ordered W0.5Mo0.5Pd2 [P4/mmm, no. 123]
functional: GGA-PBEsol
R at 589 nm: 57.47 %
refractive index at 589 nm: 2.578
optical constant k at λ = 589 nm: 3.383
refractive index at 193 nm: 0.988
optical constant k at λ = 193 nm: 2.270

AgCu2Cl4 [P-42m], at 1 GPa
functional: r2SCAN meta-GGA
R at 589 nm: 4.563 %
refractive index at 589 nm: 1.532
optical constant k at λ = 589 nm: 0.099
refractive index at 193 nm: 2.189
optical constant k at λ = 193 nm: 0.349

rhombohedral AlLaO3 [R-3c, no. 167], +4.5% shear strain between [0001] and [11-20]
functional: HSE06+BSE
R at 589 nm: 13.43 %
refractive index at 589 nm: 2.157
lab value: unstrained AlLaO3 (R-3c): refractive index = 2 (at 1240 nm, spectroscopic ellipsometry)

SnMnNa2Te4 [P-4, no. 81]
functional: DD-PBE0
R at 589 nm: 30.75 %
refractive index at 589 nm: 3.328
optical constant k at λ = 589 nm: 0.702
refractive index at 193 nm: 1.572
optical constant k at λ = 193 nm: 1.999

YbLaH2O4 [Pm, no. 6], -0.8% biaxial strain in the (100) plane
functional: HSE06+BSE
R at 589 nm: 11.28 %
refractive index at 589 nm: 2.011

GaInCa2N2 [P4mm, no. 99]
functional: r2SCAN meta-GGA
R at 589 nm: 23.16 %
refractive index at 589 nm: 2.112
optical constant k at λ = 589 nm: 1.145
refractive index at 193 nm: 1.286
optical constant k at λ = 193 nm: 1.636

Ga4PBi3 [P-43m, no. 215]
functional: r2SCAN meta-GGA
R at 589 nm: 38.14 %
refractive index at 589 nm: 3.656
optical constant k at λ = 589 nm: 1.401
refractive index at 193 nm: 0.925
optical constant k at λ = 193 nm: 2.230

PtTa [Pm-3m, no. 221]
functional: GAM
R at 589 nm: 70.58 %
refractive index at 589 nm: 0.682
optical constant k at λ = 589 nm: 2.538
refractive index at 193 nm: 1.586
optical constant k at λ = 193 nm: 2.746